triclinic MgWMo2Se6 (P-1) was studied in r2SCAN+rVV10, where its V/N equals 21.7 Å³ per atom.
Within r2SCAN+rVV10, hexagonal WNi3P4 (P-6m2) is found to have a V/N of 12.9 Å³ per atom.
Within DFT-r2SCAN, trigonal Ti3Nb2Sb (P-3m1) is found to have a V/N of 17.8 Å³ per atom.
Within DFT-r2SCAN, orthorhombic Nd2PdPb (Pmn21) is found to have a V/N of 28.4 Å³ per atom.
orthorhombic SrZnSn5 (Cmc21) was studied in DFT-r2SCAN, where its V/N equals 30.6 Å³ per atom.
triclinic In2Hf2(Se2)(P2Se6)Se4 (P-1) was studied in r2SCAN+rVV10, where its V/N equals 25.2 Å³ per atom.
La3Ag3Al2 (Pm) was studied in DFT-r2SCAN, where its V/N equals 25.3 Å³ per atom.
cubic Cs2KCoH6 (Fm-3m) was studied in DFT-r2SCAN, where its V/N equals 16.2 Å³ per atom.
Within DFT-r2SCAN, Ba4Zn3Fe2Si3O16 (P21) is found to have a V/N of 14.8 Å³ per atom.
tetragonal AlV2O4 (I41md) was studied in r2SCANh, where its V/N equals 10.0 Å³ per atom. Experimentally, AlV2O4 (Fd-3m) has a volume of 9.82 Å³/atom (diffraction).
Within DFT-r2SCAN, rhombohedral HfMn3Co3Ni (R-3m) is found to have a V/N of 12.9 Å³ per atom.
rhombohedral Zn2Ga3Ge2 (R-3m) (treated as non-magnetic) was studied in DFT-r2SCAN, where its V/N equals 19.5 Å³ per atom.
trigonal Ca3RhBi3 (P-3m1) was studied in DFT-r2SCAN, where its V/N equals 29.6 Å³ per atom.
monoclinic Li2Ti2VN5 (Cc) was studied in DFT-r2SCAN, where its V/N equals 10.6 Å³ per atom.
Within r2SCAN+rVV10, NiIrTaTe2 (Pnma) is found to have a V/N of 20.6 Å³ per atom.
Within r2SCAN+rVV10, orthorhombic CrVTe4 (Pnma) is found to have a V/N of 26.1 Å³ per atom.
monoclinic Rb3TaS6 (P21) was studied in rev-vdW-DF2, where its V/N equals 27.8 Å³ per atom.
Within r2SCAN+rVV10, monoclinic CuBi3 (P21/c) is found to have a V/N of 29.4 Å³ per atom.
triclinic Zn2FeV3O11 (P-1) was studied in r2SCAN+U, where its V/N equals 12.2 Å³ per atom.
Within DFT-r2SCAN, tetragonal WN2 (P42/mnm) is found to have a V/N of 11.3 Å³ per atom. In the lab, WN2 (R-3m) shows a volume of 13.18 Å³/atom (diffraction).
trigonal Li7O2 (P-3m1) was studied in DFT-r2SCAN, where its V/N equals 14.2 Å³ per atom.
rhombohedral In2GeSe2 (R3m) was studied in r2SCAN+rVV10, where its V/N equals 28.1 Å³ per atom.
monoclinic NiSi2Sb (P21/m) was studied in r2SCAN+rVV10, where its V/N equals 17.6 Å³ per atom.
Within DFT-r2SCAN, monoclinic Ba3RuO5 (C2/m) is found to have a V/N of 16.7 Å³ per atom.
monoclinic Ga2O3 (C2/c) was studied in DFT-r2SCAN, where its V/N equals 10.5 Å³ per atom. As measured, Ga2O3 (C2/m) has a volume of 10.44 Å³/atom (273 K, diffraction).
monoclinic SiTeO5 (P21) was studied in r2SCAN+rVV10, where its V/N equals 11.9 Å³ per atom.
Within DFT-r2SCAN, orthorhombic Tm2S3 (Pnma) is found to have a V/N of 20.6 Å³ per atom. In the lab, Tm2S3 (R-3c) shows a volume of 24.11 Å³/atom (diffraction).
TaAs (P63/mmc) was studied in DFT-r2SCAN, where its V/N equals 17.3 Å³ per atom.
Within DFT-r2SCAN, CrIr2Ag (Pmma) is found to have a V/N of 14.6 Å³ per atom.
Within DFT-r2SCAN, rock-salt LaP (Fm-3m) (treated as non-magnetic) is found to have a V/N of 28.0 Å³ per atom. Experimentally, LaP (Fm-3m) has a volume of 27.18 Å³/atom (diffraction).
Within r2SCAN+rVV10, cubic Rb2NaScBr6 (Fm-3m) is found to have a V/N of 32.2 Å³ per atom.
Within r2SCAN+rVV10, orthorhombic InGaSb4 (Cmc21) is found to have a V/N of 33.1 Å³ per atom.